Computed values

O6Sb2W [P-1, No. 2] by HSE -> computed band-gap energy 2.46 eV [observed: O6Sb2W (P-1): band gap 2.42 eV (nanostructure, UV-vis absorption edge of a suspension)]
CaMo6S8 [R-3, No. 148] by r²SCAN -> total magnetic moment per atom 0.00 μ_B/atom
CdFIO3 [P212121, No. 19] by HSE -> ΔEf -0.94 eV/atom
Ca4O5Sr [C2/m, No. 12] by r2SCAN+rVV10 -> computed band-gap energy 4.04 eV
GeTe [Pnma] by r2SCAN+D4 -> crystallographic density Dx 5.79 g/cm³, decomposition energy (negative if stable) 47 meV atom⁻¹ [observed: GeTe (rhombohedral, R3m): density 6.19 g/cm³]
CuIn5S4Se4 [P-42m, No. 111] by r²SCAN -> volume per atom 26.4 Å3/atom
Si32C32O [Cm], no spin by r²SCAN -> ΔEf -0.27 eV/atom
AlCrO8Pt2 [Immm, No. 71] by r2SCAN+U -> B0 243 GPa
Cu2SeSnTe3Zn [Cm, No. 8] by HSE -> computed band-gap energy 0.38 eV
orthorhombic O3PbSr by HSE -> computed smallest direct band-gap energy Eg,dir 1.43 eV, bandgap calculated with spin–orbit coupling (SOC) 1.41 eV [observed: band gap 1.76 eV (optical)]
BiPd2Sc5 [I4/mcm, No. 140], (1 0 5)-oriented surface by r²SCAN -> E_surf 1.16 J/m²
Sc2Ge2O7 [P-1], no spin by r2SCAN+rVV10 -> crystallographic density Dx 4.27 g/cm³, cohesive energy per atom 6.06 eV/atom
ErAl2 [Fd-3m], (100) surface by r²SCAN -> work function Φ 3.38 eV
CdIn4P4Se [R3m, No. 160] by r²SCAN -> total magnetic moment per atom 0.00 μ_B/atom
Ga2Zr3 [P4/mbm, No. 127], (0 0 1)-oriented surface, slab: large by r²SCAN -> hydrogen adsorption energy calculated with the r²SCAN functional -1.05 eV
Ag16Cd7S32Si8Sn [Cm, No. 8] by HSEsol -> total magnetic moment per atom 0.00 μ_B/atom
As4GeTe7 [P-3m1, No. 164], substitutional Sn impurity at the Te site (SnTe) by r2SCAN+rVV10, against HSE06's band edges -> energy of the defect's acceptor level (E_VBM = 0) 0.16 eV, deepest defect level measured from the nearest band edge 0.16 eV
GeRh3Sm2 [R-3m, No. 166], (01-12)-oriented surface by RPBE -> adsorption energy of atomic nitrogen at the GGA-RPBE level -0.58 eV
elpasolite Cs2F6NaSc [Fm-3m, No. 225] by HSE -> computed smallest direct band-gap energy Eg,dir 9.45 eV, bandgap calculated with spin–orbit coupling (SOC) 9.33 eV
Ag2O4Se [Fddd, No. 70] by r2SCAN+rVV10 -> ΔEf -0.57 eV/atom [observed: formation enthalpy -396.22 kJ/mol (298 K)]
Gd7Ni8O16Sb [C2/m, No. 12] by HSE -> volume per atom 16.1 Å3/atom
Os2Ta [I41/amd, No. 141] by GGA-PBEsol -> shear modulus G 150 GPa, Young's modulus 391 GPa
Al16Ti7OsO40 [Fmm2] by r²SCAN -> volume per atom 10.2 Å3/atom
PbSr2 [Pnma, No. 62] by r2SCAN+rVV10 -> crystallographic density Dx 5.52 g/cm³, decomposition energy (negative if stable) -81 meV atom⁻¹, cohesive energy per atom 3.04 eV/atom